Simulation summary

Al₂Sn₆PN (C2/m) by HSE06 => calculated band gap Eg 0.0 eV
La₈P₄Se₂S (C2/m), -2.4% uniaxial deformation along [010] by rev-vdW-DF2 => calculated band gap Eg 0.0 eV
In₂Lu₆N (Fm-3m), with the lattice vectors of Sc₆In₂N by PBEsol => Poisson's ratio (Hill) 0.265, isotropic aggregate VP 4.153 km/s, speed of sound (shear waves, polycrystal) 2.350 km/s, Debye temperature from elastic constants 288.4 K
InHgTeI (P3m1), under biaxial strain of +0.8% in the (0001) plane by HSE06+D3 => V/N 38 Å3/atom
Au₆LaSi₂ (P4/mmm), under biaxial strain of -0.8% in the (001) plane by r²SCAN => V/N 19 Å3/atom
Cs2NaCoC6N6 (Fm-3m) by WC (remark: doubtful: it includes the strain energy of another functional's geometry) => ΔEf -0.1 eV atom⁻¹
Ta2Co2SiGe (Pm) by MACE-MPA-0 (machine-learned potential) => ΔEf -0.1 eV atom⁻¹
VB₂F₈ (C2/m) by r2SCAN+D3(BJ) => ΔEf -3.0 eV atom⁻¹
Al₅NiAgBa (C2/m) by MACE-MPA-0 (machine-learned potential) => speed of sound (shear waves, polycrystal) 2.926 km/s, Debye temperature from elastic constants 358.9 K
Ga₂O₃ (gallium oxide) (C2/m) by PBEsol => V/N 11 Å3/atom
B2 TiPd (Pm-3m), at 5 GPa by HSE06 => calculated band gap Eg 0.0 eV
C₂₂H₁₈N₂O₂S₄ (P2₁/c), at a pressure of 2 GPa by r2SCAN+D3(BJ) => cell parameter a 17.84 Å, unit cell dimension b 5.907 Å, unit-cell parameter c 8.765 Å, crystallographic density Dx 1.692 g/cm^3, mean distance to the closest neighbouring atom 1.192 Å, shortest bond length from C to its first coordination sphere 1.080 Å [measured: C22H18N2O2S4 (P21/c): a = 18.891, b = 6.409, c = 9.138 Å (single crystal, 298 K, single-crystal X-ray diffraction, on the paper's own axes)]
ZnSbAs (P3m1), under biaxial strain of -1.5% in the (0001) plane by PET-OMAD-S (machine-learned potential) => E(ε) − E(0) 2.714 meV/atom, average in-plane stress (tensile positive) -1.399 GPa
Sc4SbTe3 (P2/c) by PBEsol => calculated band gap Eg 0.0 eV
GaTi₃C (Pm-3m), under biaxial strain of -3% in the (001) plane by r2SCAN-L => V/N 14 Å3/atom
NbPd2Al (P63/mmc) by PET-OMAD-S (machine-learned potential) => C44 55.87 GPa, Poisson's ratio (Hill) 0.333, isotropic aggregate VP 5.480 km/s, speed of sound (shear waves, polycrystal) 2.745 km/s, Debye temperature from elastic constants 364.9 K
Zn₃Co₄Mg (P4/mmm) by r2SCAN+SOC => density of states within about 0.2 eV of the Fermi energy 0.654 states/eV per atom, largest local spin magnetic moment μ_spin 1.683 μ_B, largest orbital moment magnitude on any atom 0.085 μ_B
Al₄Cu₂PtCo (P4mm) by HSE03 => density of states within about 0.2 eV of the Fermi energy 0.250 states/eV per atom, spin polarization P close to the Fermi level -19.00 %, largest local spin magnetic moment μ_spin 1.280 μ_B
GaSe₂ (P1), +0.8% uniaxial deformation along [100] by SCAN (remark: doubtful) => hole effective mass mh* harmonically averaged over directions 1.317 m_0
GaAl3Sb4 (P-43m) by PBEsol (remark: without LO-TO splitting) => ω_max(Γ) 327 cm⁻¹
Sc₄AsTe₄ (C2/m) by PBEsol (remark: without LO-TO splitting) => ω_max(Γ) 251 cm⁻¹
C₂₀H₁₆Br₄FeS₈Se₈ (P-1), biaxially strained by -2.4% in the (010) plane, cell otherwise fixed by rVV10 (remark: doubtful: the cell isn't fully relaxed) => net spin moment 0.1 Bohr magnetons per atom
cubic SnK₂I₆ by PET-MAD-S 1.6 (machine-learned potential) => lowest Γ-point phonon frequency excluding acoustic modes (imaginary reported as negative) -36.00 cm⁻¹
Mg2CrTl5B2 (P4/mbm) by PBE => cell parameter a 11.15 Å, unit-cell parameter c 3.639 Å